{"compound": "ScIn3N4", "space_group": "Cm", "system": "(31-3) surface", "method": "r²SCAN", "surface energy γ [J/m^2]": 1.6}
{"compound": "CaAu2Si2", "space_group": "No. 139", "method": "r²SCAN", "E_f [eV atom⁻¹]": -0.5}
{"compound": "Sr(OH)2 (strontium hydroxide)", "space_group": "No. 62", "method": "HSE06+D3", "mean atomic volume [Å³ per atom]": 11}
{"compound": "Ag3Cu3P2S8", "space_group": "No. 1", "method": "r2SCANh, of the electrons alone, at long wavelengths", "linear birefringence": 0.071, "refractive index n": 2.584}
{"compound": "Ca2BiF", "space_group": "P21/c", "method": "HSE06", "aa component of the lattice thermal conductivity tensor at 300 K (phonon Boltzmann equation, DFT-HSE06) [W/mK]": 1.16, "b-axis lattice thermal conductivity at 300 K (HSE06, phonon BTE) [W/mK]": 1.23, "BTE-predicted c-direction phonon thermal conductivity κ_ph at 300 K in HSE06 [W/mK]": 1.03, "MFP below which phonons contribute 50% of κ_lat at 300 K (HSE06, BTE) [nm]": 22.2, "κ_L,avg (300 K, isotopically pure, BTE, HSE06) [W/mK]": 1.14, "fractional four-phonon scattering rate Γ_4/Γ_tot of heat-carrying phonons at 300 K from the HSE06 Boltzmann transport equation (BTE) [%]": 17.8}
{"compound": "LiRuIn2", "space_group": "Fm-3m", "method": "r²SCAN", "phonon-limited resistivity at 300 K along the most conductive direction (r2SCAN) [uOhm cm]": 11.45}
{"compound": "Ni3Pt2B2", "space_group": "No. 12", "method": "r2SCAN, from the optical spectrum", "intraband plasma energy ħω_p [eV]": 4.59}
{"compound": "KBaCoF6", "space_group": "No. 216", "method": "r2SCAN+U", "mean atomic volume [Å³ per atom]": 14}
{"compound": "LaY2Mg2", "space_group": "No. 63", "method": "r²SCAN", "mean atomic volume [Å³ per atom]": 30}
{"compound": "ZrGeTe4", "space_group": "No. 36", "system": "temperature: 300", "method": "HSE06+D3", "κ_ph at 300 K along the most thermally conductive direction, from the BTE at the HSE06 level [W/mK]": 7.02, "κ_L,avg (300 K, isotopically pure, BTE, HSE06) [W/mK]": 4.07, "fractional four-phonon scattering rate Γ_4/Γ_tot of heat-carrying phonons at 300 K from the HSE06 Boltzmann transport equation (BTE) [%]": 3.8, "MFP below which phonons contribute 50% of κ_lat at 300 K (HSE06, BTE) [nm]": 48.2, "aa component of the lattice thermal conductivity tensor at 300 K (phonon Boltzmann equation, DFT-HSE06) [W/mK]": 7.02, "b-axis lattice thermal conductivity at 300 K (HSE06, phonon BTE) [W/mK]": 1.77}
{"compound": "Ca2Nb2O7 (calcium pyroniobate)", "space_group": "No. 162", "method": "r²SCAN", "magnetic moment per atom [μB per atom]": 0.0}
{"compound": "Ca4Ta2O9", "space_group": "No. 165", "system": "temperature: 300, mass of: Ca, mass: 65.4", "method": "Boltzmann equation in r2SCAN, with Ca's mass set to 65.4", "off-diagonal share of the phonon thermal conductivity at 300 K from r2SCAN Boltzmann transport with one atomic species assigned a different mass [%]": 9.70, "r2SCAN BTE 4ph share of heat-carrying phonon scattering at T = 300 K with mass substitution on one element [%]": 3.8, "Λ_50 at 300 K (phonon BTE, r2SCAN, mass of one element changed) [nm]": 43.2, "κ_L along a at 300 K (BTE, r2SCAN, one element's mass modified) [W/mK]": 4.36, "b-axis lattice thermal conductivity at 300 K (BTE, r2SCAN) with the atomic mass of one element changed [W/mK]": 4.36, "r²SCAN Boltzmann transport lattice thermal conductivity κ_lat along c at 300 K with an artificial mass for one element [W/mK]": 4.98}
{"compound": "Zn2GeSe4", "space_group": "No. 121", "method": "HSE06", "calculated smallest valence-to-conduction band separation at the same k-point [eV]": 2.55, "bandgap calculated with spin–orbit coupling (SOC) [eV]": 2.42, "density [g cm⁻³]": 4.93, "ΔE vs. competing phases [meV atom⁻¹]": 20}
{"compound": "Al2IrO6", "space_group": "No. 136", "method": "r²SCAN", "density [g cm⁻³]": 6.67, "ΔE vs. competing phases [meV atom⁻¹]": 42, "crystal binding energy relative to isolated atoms [eV atom⁻¹]": 5.62}
{"compound": "Rb2PbO3", "space_group": "Cmc21", "method": "r2SCANh", "magnetic moment per atom [μB per atom]": 0.0}
{"compound": "TaVC", "space_group": "No. 156", "system": "(01-12) facet", "method": "r2SCAN+rVV10", "surface energy γ [J/m^2]": 3.2}
{"compound": "alpha-ThSi2-type lanthanum disilicide", "space_group": "No. 141", "experimental value": "density 5.05 g/cm³ (α-ThSi2 type)", "method": "vdW-DF-cx", "density [g cm⁻³]": 5.09, "ΔE vs. competing phases [meV atom⁻¹]": -23, "total density of states (TDOS) at E_F [per eV per atom]": 0.55}
{"compound": "Tm4S3", "space_group": "No. 65", "method": "r²SCAN", "remark": "4f moments left out", "magnetic moment per atom [μB per atom]": 0.0}
{"compound": "KCrSnS4", "space_group": "No. 6", "system": "(010) facet", "method": "r²SCAN", "surface energy γ [J/m^2]": 0.6}
{"compound": "AlSiO3", "space_group": "No. 162", "method": "r²SCAN", "calculated smallest valence-to-conduction band separation at the same k-point [eV]": 6.26}
{"compound": "fluorite-type PtGa2", "space_group": "Fm-3m", "method": "the Boltzmann equation for a metal (on r2SCAN's electron-phonon coupling, with PBEsol's spin-orbit correction)", "conduction-electron mean free path at 300 K calculated with r2SCAN plus any correction for spin-orbit interaction [nm]": 7.5, "resistivity due to phonon scattering at 300 K, calculated with the r2SCAN functional and any correction for spin-orbit interaction [uOhm cm]": 11.89, "r2SCAN square-wire resistivity ρ (w = 8 nm, T = 300 K, any SOC correction included) [uOhm cm]": 22.0, "Drude transport lifetime τ_tr at T = 300 K [fs]": 6.34, "resistivity along the most resistive direction divided by that along the least resistive (r²SCAN, any spin-orbit correction included)": 1.00, "lowest principal value of ρ_e-ph at 300 K from r2SCAN with any correction for spin-orbit interaction [uOhm cm]": 11.89}
{"compound": "Y2Pt8B", "space_group": "No. 38", "method": "r²SCAN", "E_f [eV atom⁻¹]": -0.9}
{"compound": "Ca3PbSe4", "space_group": "Pmmm", "system": "(001) surface", "method": "r2SCAN+rVV10", "surface energy γ [J/m^2]": 0.6}
{"compound": "Sc3CoC4", "space_group": "No. 71", "experimental value": "volume 11.11 Å³/atom (293 K, diffraction)", "method": "r2SCAN+rVV10", "mean atomic volume [Å³ per atom]": 11}
{"compound": "FeRh3", "space_group": "No. 194", "method": "r²SCAN", "bulk elastic modulus [GPa]": 243}
{"compound": "Co(NO3)2·2H2O", "space_group": "No. 14", "experimental value": "Co(NO3)2(H2O)2 (phase not stated): formation enthalpy -244.2 kcal/mol, or -0.706 eV/atom (298 K)", "method": "r2SCAN+U+rVV10", "E_f [eV atom⁻¹]": -0.8}
{"compound": "Ag2ZrTe3", "space_group": "No. 12", "method": "HSE06", "E_f [eV atom⁻¹]": -0.6}
{"compound": "GaAsO4 (gallium arsenate)", "space_group": "No. 20", "method": "HSE06 with independent particles", "Abbe number from the HSE06 band structure": 52.1, "HSE06 high-frequency dielectric constant in the independent-particle approximation": 2.63}
{"compound": "Ti3Sn7O20", "space_group": "No. 65", "method": "r2SCANh", "calculated electronic band gap [eV]": 3.4}
{"compound": "Ca3SbN", "space_group": "No. 194", "system": "wavelength: 980, thickness: 1500, diameter: 30, bias: 3, gap: HSE06, bands: semilocal", "method": "a photodiode's simulation (drift-diffusion, with HSE06's gap and AMSET on r2SCAN's bands)", "quantum efficiency under 980 nm illumination [%]": 0.00, "product of 3 dB bandwidth and QE [GHz]": 0.00}
{"compound": "Hf4N", "space_group": "Pm-3m", "method": "r²SCAN", "magnetic moment per atom [μB per atom]": 0.0}
{"compound": "ordered W0.25Mo0.75", "space_group": "No. 225", "method": "r²SCAN", "mean atomic volume [Å³ per atom]": 16}